Computed values

With PET-OMat-S (machine-learned potential), we obtain for NbPtSi2 [P4/nmm, no. 129] a formation energy from the elements of -0.49 eV per atom.

With TPSS, we obtain for ZrIn2Ga [I4/mmm] a formation energy from the elements of -0.38 eV per atom.

With r2SCAN+SOC, we obtain for As4Mg2PbSi [I-4, no. 82] a formation energy from the elements of -0.34 eV per atom.

With r2SCAN, we obtain for magnesium orthosilicate [Fd-3m, no. 227] a formation energy from the elements of -3.02 eV per atom. Experimentally, it has a formation enthalpy of -2130 kJ/mol (298.15 K).

With PBEsol, we obtain for C3V2W [Cm, no. 8] a formation energy from the elements of -0.18 eV per atom.

With PBEsol, we obtain for AsCl3FRb [P1, no. 1] a formation energy from the elements of -1.49 eV per atom.

Calculations on Ca4SeTe3 [Cmmm] with r2SCAN+SOC (remark: doubtful: it includes the strain energy of another functional's geometry) yield a formation energy from the elements of -2.00 eV per atom.

Calculations on Cd2CuGaTe4 [I-4, no. 82] with HSE06 yield a formation energy from the elements of -0.50 eV per atom.

Calculations on InPd3 [Pmmn, no. 59] with PBEsol yield a formation energy from the elements of -0.46 eV per atom. Experimentally, InPd3 (I4/mmm) has a formation enthalpy of -212.6 kJ/mol, or -0.5509 eV/atom (powder, 320 K, liquid-tin solution calorimetry).

With MACE-MPA-0 (machine-learned potential), we obtain for 2H-tantalum ditelluride (remark: doubtful: it includes the strain energy of another functional's geometry) a formation energy from the elements of -0.38 eV per atom.

Calculations on CdCuHgMgO4 [Cm, no. 8] with PBEsol yield a formation energy from the elements of -1.04 eV per atom.

Calculations on HfSSe5Ti2 [P3m1, no. 156] with mBEEF (remark: doubtful: it includes the strain energy of another functional's geometry) yield a formation energy from the elements of -1.27 eV per atom.

With LDA, we obtain for LaMg2Sr [P4/mmm, no. 123] a formation energy from the elements of -0.06 eV per atom.

With HSE06, we obtain for Ca2AuN [R3m] a formation energy from the elements of -0.73 eV per atom.

Calculations on GaMgPd2 [Cmcm, no. 63] with PBEsol yield a formation energy from the elements of -0.71 eV per atom.

With HSE06, we obtain for CaCu2Se2 [P-3m1, no. 164] a formation energy from the elements of -1.04 eV per atom.

With BEEF-vdW, we obtain for GaPdSc [P-6m2, no. 187] a formation energy from the elements of -0.77 eV per atom.

With r2SCAN+rVV10, we obtain for GeSSc2Te3 [R3m, no. 160] a formation energy from the elements of -1.18 eV per atom.

With MS-PBEl, we obtain for AgAl3Si2Y3 [P-62m, no. 189] a formation energy from the elements of -0.63 eV per atom.

Calculations on Ba2Lu2O5 [P4/mmm, no. 123] with LDA (remark: doubtful: it includes the strain energy of another functional's geometry) yield a formation energy from the elements of -3.36 eV per atom.

Calculations on Nd3InN [Pm-3m] with MACE-MPA-0 (machine-learned potential) yield a formation energy from the elements of -0.89 eV per atom.

Calculations on GeLa2MgO6 [C2/m, no. 12] with MS1 yield a formation energy from the elements of -3.00 eV per atom.

Calculations on GaPt4Sn [P4/mmm, no. 123] with HSE06 yield a formation energy from the elements of -0.56 eV per atom.

Calculations on NNi3Pt [Pm-3m, no. 221] with r2SCAN (remark: doubtful) yield a formation energy from the elements of -0.03 eV per atom.

With PBEsol, we obtain for Co3Hf2In3Zn3Zr [Imm2, no. 44] a formation energy from the elements of -0.20 eV per atom.

Calculations on HfPtS2Se2 [P-3m1, no. 164] with optB88-vdW yield a formation energy from the elements of -1.12 eV per atom.

With LDA, we obtain for Ba2Ga [I4/mcm, no. 140] a formation energy from the elements of -0.22 eV per atom.

Calculations on Ge2PtZr [P4/nmm, no. 129] with r2SCAN yield a formation energy from the elements of -0.66 eV per atom.

With HSE06, we obtain for AgF6PdRb2 [Fm-3m, no. 225] a formation energy from the elements of -1.92 eV per atom.

Calculations on ordered GaP0.5As0.25Sb0.25 [P-4m2, no. 115] with PET-OMat-S (machine-learned potential) yield a formation energy from the elements of -0.28 eV per atom.

Calculations on Bi2Te5 [C2/m, no. 12] with MACE-MPA-0+D3(BJ) (machine-learned potential) (remark: doubtful: it relaxed to a cell whose proportions differ from the given one's by over 8%) yield a formation energy from the elements of -0.06 eV per atom.

Calculations on Mg3Pd3Zn2 [Immm, no. 71] with r2SCAN+rVV10 yield a formation energy from the elements of -0.56 eV per atom.